Computed values

formula; space group; case; measured; theory; result
cubic ordered Sn0.25Ge0.75Te; Pm-3m; -; Sn0.25Ge0.75Te (alloy, R3m): bulk modulus = 34 GPa (resonant ultrasound spectroscopy at room temperature); PBEsol; bulk elastic modulus 54 GPa
orthorhombic Al3PAs2; Imm2; (010) face, 18.0 Å thick layer; -; HSE06@PBE; calculated bandgap 1.67 eV